## TiAgZn2 (Fm-3m)
r2SCAN results
volume per atom: 15 Å^3/atom

## iridium(IV) oxide (IrO₂) (P4₂/mnm), -1.2% equibiaxial strain in (110)
PBEsol results
volume per atom: 10 Å^3/atom
observed: unstrained IrO2 (P42/mnm): volume 10.68 Å³/atom (diffraction)

## AgCuHgS₄Si (I4̄)
PBEsol results
volume per atom: 20 Å^3/atom

## AsO₃Sc (R3m)
PBEsol results
volume per atom: 14 Å^3/atom

## Ga₃Ir₄Si (P4/mmm)
LDA results
volume per atom: 13 Å^3/atom

## Hf₂SSe₅Sn (P3m1), +1.6% strain applied along the [112̄0] axis
rev-vdW-DF2 results
volume per atom: 26 Å^3/atom

## boron nitride (BN) (F4̄3m)
LDA results
volume per atom: 6 Å^3/atom
observed: volume 5.91 Å³/atom (diffraction)

## orthorhombic caesium lead bromide, +0.8% strain applied along the [001] axis
LDA results
volume per atom: 34 Å^3/atom
observed: unstrained CsPbBr3 (Pnma): volume 39.83 Å³/atom (diffraction)

## Ti3InO (Pm-3m)
r2SCAN+D3(BJ) results
volume per atom: 15 Å^3/atom

## kotulskite (palladium monotelluride)
CHGNet 0.3.0 (machine-learned potential) results
volume per atom: 22 Å^3/atom
observed: volume 21.17 Å³/atom (diffraction)

## BaNi2P2 (I4/mmm), at 1.5 GPa
CHGNet 0.3.0 (machine-learned potential) results
volume per atom: 18 Å^3/atom

## AlGaN₄Sc₂ (P4/mmm), at a pressure of 7.5 GPa
HSE06 results
volume per atom: 10 Å^3/atom